Simulation summary

Calculations on CdAlGaS4 (space group No. 82) with PBEsol yield a density of 3.625 g/cm³, a ⟨dNN⟩ of 2.303 angstrom, a lattice parameter a of 5.528 angstrom, a lattice constant c of 10.12 angstrom, a mean nearest-neighbour (NN) distance of gallium for a coordination number of 4 of 2.284 angstrom and a mean nearest-neighbour (NN) distance of aluminum for a coordination number of 4 of 2.263 angstrom. With r2SCAN, we obtain for Ti2CoIrSb2 (space group No. 115) a density of 9.044 g/cm³, a ⟨dNN⟩ of 2.572 angstrom, a mean nearest-neighbour (NN) distance of cobalt for a coordination number of 8 of 2.566 angstrom and a mean nearest-neighbour (NN) distance of iridium for a coordination number of 8 of 2.638 angstrom. With PBEsol, we obtain for PdPtSi (space group No. 189) a density of 12.80 g/cm³, a ⟨dNN⟩ of 2.440 angstrom, a lattice parameter a of 6.414 angstrom, a lattice constant c of 3.601 angstrom and a mean nearest-neighbour (NN) distance of platinum for a coordination number of 4 of 2.432 angstrom. Calculations on PbSi2Ge2C5 (space group No. 160) with PBEsol yield a density of 6.286 g/cm³, a ⟨dNN⟩ of 1.945 angstrom, a lattice parameter a of 3.259 angstrom, a lattice constant c of 40.37 angstrom, a mean nearest-neighbour (NN) distance of silicon for a coordination number of 4 of 1.950 angstrom and a mean nearest-neighbour (NN) distance of germanium for a coordination number of 4 of 1.983 angstrom. Calculations on In4GaBP3As3 (space group No. 8) with r2SCAN yield a density of 5.093 g/cm³, a ⟨dNN⟩ of 2.334 angstrom, a lattice parameter a of 13.33 angstrom, a unit-cell parameter b of 4.012 angstrom, a lattice constant c of 11.58 angstrom and a conventional unit cell angle β of 115.5 °. With r²SCAN+D3(BJ), we obtain for W3MoSe5STe2 (space group No. 6) a density of 8.547 g/cm³, a ⟨dNN⟩ of 2.528 angstrom, a lattice parameter a of 5.779 angstrom, a unit-cell parameter b of 3.343 angstrom, a lattice constant c of 13.37 angstrom and a conventional unit cell angle β of 90.83 °. Calculations on paraelectric LiNbO3 (space group R-3c) with PBEsol yield a density of 4.642 g/cm³, a ⟨dNN⟩ of 1.972 angstrom, a lattice parameter a of 5.184 angstrom, a lattice constant c of 13.64 angstrom and a mean nearest-neighbour (NN) distance of niobium for a coordination number of 6 of 1.979 angstrom. In the lab, it shows a = 5.138, c = 13.499 Å (diffraction). In the lab, LiNbO3 (point group 3m, R3c) shows a density of 4.7 g/cm³ (single crystal). Calculations on MgZn3S3Se (space group No. 38) with PBE yield a density of 3.777 g/cm³, a ⟨dNN⟩ of 2.382 angstrom, a lattice parameter a of 3.945 angstrom, a unit-cell parameter b of 7.897 angstrom, a lattice constant c of 11.16 angstrom and a mean nearest-neighbour (NN) distance of zinc for a coordination number of 4 of 2.404 angstrom. With PBEsol, we obtain for LaYScAlO6 (space group No. 82) a density of 5.738 g/cm³, a ⟨dNN⟩ of 2.007 angstrom, a mean nearest-neighbour (NN) distance of aluminum for a coordination number of 6 of 1.899 angstrom and a mean nearest-neighbour (NN) distance of scandium for a coordination number of 6 of 2.049 angstrom. Calculations on Ni2Cu3Ag (space group No. 38) with PBEsol yield a density of 9.653 g/cm³, a ⟨dNN⟩ of 2.499 angstrom, a lattice parameter a of 3.626 angstrom, a unit-cell parameter b of 3.626 angstrom, a lattice constant c of 10.88 angstrom and a mean nearest-neighbour (NN) distance of copper for a coordination number of 12 of 2.572 angstrom. With PBEsol, we obtain for In4Al4P4Sb3As (space group No. 8) a density of 4.452 g/cm³, a ⟨dNN⟩ of 2.482 angstrom, a lattice parameter a of 14.56 angstrom, a unit-cell parameter b of 8.405 angstrom, a lattice constant c of 8.428 angstrom and a conventional unit cell angle β of 125.1 °. Calculations on SnGe3Se4 (space group No. 221) with PBEsol yield a density of 5.921 g/cm³, a ⟨dNN⟩ of 2.839 angstrom, a lattice parameter a of 5.677 angstrom and a mean nearest-neighbour (NN) distance of germanium for a coordination number of 6 of 2.839 angstrom. Calculations on Pd2Pt2SiGe3 (space group No. 107) with r2SCAN yield a density of 11.33 g/cm³, a ⟨dNN⟩ of 2.492 angstrom, a lattice parameter a of 4.970 angstrom, a lattice constant c of 10.07 angstrom, a mean nearest-neighbour (NN) distance of palladium for a coordination number of 6 of 2.582 angstrom and a mean nearest-neighbour (NN) distance of platinum for a coordination number of 6 of 2.587 angstrom. Calculations on MgAg2 (space group Fd-3m) with LDA yield a density of 7.325 g/cm³, a ⟨dNN⟩ of 2.834 angstrom, a lattice parameter a of 7.579 angstrom and a mean nearest-neighbour (NN) distance of silver for a coordination number of 6 of 2.679 angstrom. Calculations on TiZnRh2 (space group No. 123) with PBEsol yield a density of 9.743 g/cm³, a ⟨dNN⟩ of 2.611 angstrom, a mean nearest-neighbour (NN) distance of rhodium for a coordination number of 12 of 2.707 angstrom and a mean nearest-neighbour (NN) distance of zinc for a coordination number of 12 of 2.707 angstrom. Calculations on A15 Mo3Pt with PBEsol yield a density of 13.16 g/cm³, a ⟨dNN⟩ of 2.552 angstrom, a lattice parameter a of 4.957 angstrom and a mean nearest-neighbour (NN) distance of platinum for a coordination number of 12 of 2.771 angstrom. Measurements on it find a = 4.989 Å (A15).